Simulation summary

| Formula | Symmetry | System | Method | Remark | Result | expt. |
|---|---|---|---|---|---|---|
| TiHfSi₂ | No. 25 | cell parameters taken from TiTaSi₂ | PBEsol | - | density of states within about 0.2 eV of the Fermi level 0.550 states/eV per atom; mean Fermi velocity 4.117 10⁵ m/s | - |
| zirconium nitride | No. 194 | - | PBE | doubtful | density of states within about 0.2 eV of the Fermi level 0.298 states/eV per atom; mean Fermi velocity 5.856 10⁵ m/s | - |
| TiTa2NbC4 | Cmmm | +1.6% biaxial strain in the (001) plane, other dimensions held | PBE | - | density of states within about 0.2 eV of the Fermi level 0.327 states/eV per atom; energy relative to the unstrained cell 12.24 meV/atom; mean in-plane stress, positive in tension 10.87 GPa | - |
| A15 Nb3Si | Pm-3n | at 6 GPa | PBE | - | density of states within about 0.2 eV of the Fermi level 1.292 states/eV per atom | - |
| Ru₃Pt₂ | No. 164 | - | PBE | - | density of states within about 0.2 eV of the Fermi level 1.405 states/eV per atom | - |
| iron platinum | No. 221 | - | PBEsol | not the ground state | density of states within about 0.2 eV of the Fermi level 1.381 states/eV per atom; mean Fermi velocity 3.081 10⁵ m/s; spin polarisation near the Fermi level -82.32 %; largest spin moment on one atom 2.961 μB | FePt (chemically ordered): ordered moment = 2.8 μB (for Fe, neutron diffraction) |
| Ti₂SeS | No. 44 | - | GFN1-xTB (tight binding) | - | density of states within about 0.2 eV of the Fermi level 2.759 states/eV per atom; mean Fermi velocity 0.513 10⁵ m/s | - |
| triiron silicide | No. 221 | - | revTPSS | - | density of states within about 0.2 eV of the Fermi level 0.635 states/eV per atom; mean Fermi velocity 2.683 10⁵ m/s; spin polarisation near the Fermi level -61.03 %; largest spin moment on one atom 2.108 μB | Fe3Si (DO3 ordered, Fm-3m): ordered moment = 1.35 μB (for Fe, polarized neutron diffraction) |
| PdNiGeSi | No. 25 | - | r²SCAN | - | density of states within about 0.2 eV of the Fermi level 0.292 states/eV per atom; mean Fermi velocity 6.470 10⁵ m/s | - |
| MnCoAgSn | No. 216 | under uniaxial strain of +1.6% in the [111] direction | PBEsol | - | density of states within about 0.2 eV of the Fermi level 0.785 states/eV per atom; mean Fermi velocity 3.794 10⁵ m/s; spin polarisation near the Fermi level -37.69 %; largest spin moment on one atom 3.453 μB | - |
| NbWS3Se | P3m1 | - | PBE+D3(BJ) | - | density of states within about 0.2 eV of the Fermi level 0.454 states/eV per atom | - |
| Mo₂CoNi | No. 47 | - | LDA | - | density of states within about 0.2 eV of the Fermi level 0.760 states/eV per atom | - |